Computed values

NaHf4P5 (#166); r2SCAN; volume 19.2 A^3/atom
NbPSe (#71); r2SCAN+rVV10; volume 17.4 A^3/atom [measured: volume 17.15 Å³/atom (diffraction)]
Cs4LiTiO4 (#82); PBE; volume 46.3 A^3/atom
CsPd3Pb2 (#164); r2SCAN+rVV10; volume 26.6 A^3/atom
Cu2MnAl Heusler alloy; r2SCAN; volume 12.9 A^3/atom [measured: volume 13.17 Å³/atom (diffraction)]
IrInSn (Fddd); r2SCAN; volume 20.1 A^3/atom
Ti3Pt2Bi2 (#139); r2SCAN+rVV10; volume 20.1 A^3/atom
BaAg2 (#74); PBEsol; volume 26.7 A^3/atom [measured: volume 28.16 Å³/atom (diffraction)]
LiNb3O3 (#221); r2SCAN; volume 11.3 A^3/atom
CsPaO3 (#227); r2SCAN+rVV10; volume 19.8 A^3/atom
CsAu4Sn2 (Fmm2); r2SCAN; volume 27.2 A^3/atom
CsPt4Zn2 (#123); PBE; volume 21.3 A^3/atom